DFT results

[rev-vdW-DF2] BN (boron nitride) (Fmm2), -1.5% biaxial strain in the (010) plane: cell length a = 2.476 Å, b = 6.566 Å, lattice constant c = 4.281 Å, density = 2.368 g cm⁻³, nearest-neighbor distance averaged over all atoms = 1.428 Å, smallest first-neighbour distance of boron = 1.428 Å [lab value: unstrained BN (cubic (c-BN), F-43m): density 3.49 g/cm³]
[MACE-MPA-0+D3(BJ) (machine-learned potential)] ZnCS3 (R-3c): stiffness matrix element C44 = 20.35 GPa, ν (Hill average) = 0.350, isotropic aggregate VP = 5.399 km s⁻¹, S-wave velocity of the polycrystalline material = 2.591 km s⁻¹, elastic-constant Debye temperature TD = 338.1 K
[PET-OMat-S (machine-learned potential)] willemite-II Si3N4 (I-43d): formation enthalpy = -1.07 eV atom⁻¹ [lab value: Si3N4 (β, P63): formation enthalpy -852 kJ/mol]
[LDA+SOC] blue gold (AuIn2): average DOS within approximately ±0.2 eV of the Fermi level = 0.350 states/eV per atom, ⟨vF⟩ = 10.98 10⁵ m/s
[optB88-vdW] LiScS2 (R-3m): computed min. direct gap = 2.375 eV
[r2SCAN meta-GGA] AuCu3-type YIn3, +1% biaxial strain in the (001) plane: product of resistivity and electron mean free path in the ab plane = 12.16 10⁻¹⁶ Ω m², product of resistivity and electron mean free path along the c direction = 10.45 10⁻¹⁶ Ω m², strain energy = 1.894 meV atom⁻¹, average in-plane stress (σxx + σyy)/2 (tensile > 0) = 1.167 GPa
[DFT (PBEsol)] HfTa2C3 (P-3m1): softest optical mode frequency at q = 0 (negative if unstable) = 108.2 cm⁻¹, ρph(300 K) in the ab plane = 17.09 μΩ-cm, 300 K lattice-scattering resistivity along c = 16.68 μΩ-cm, total EPC strength λ = 0.566, electron MFP at 300 K = 6.380 nm
[LAK] alpha-hexaboron monoxide (remark: doubtful): mh* (harmonic average over directions) = 0.514 m_0
[DFT (PBEsol)] CuCd (P4/mmm), on the lattice of PdCd (remark: doubtful): ⟨vF⟩ = 13.75 10⁵ m/s
[DFT (PBEsol)] fluorite-type PtGa2 (Fm-3m): average DOS within approximately ±0.2 eV of the Fermi level = 0.381 states/eV per atom, ⟨vF⟩ = 10.54 10⁵ m/s, shear modulus (VRH average) = 22.69 GPa, E_VRH = 64.37 GPa, stiffness matrix element C11 = 152.0 GPa, stiffness matrix element C12 = 120.5 GPa
[DFT (PBEsol)] PbFI (P4/nmm): cell volume per atom = 26.2 Å3/atom [lab value: volume 26.33 Å³/atom (293 K, diffraction)]
[DFT (PBE)] InAl2SbAs2 (I-4m2): cell volume per atom = 27.6 Å3/atom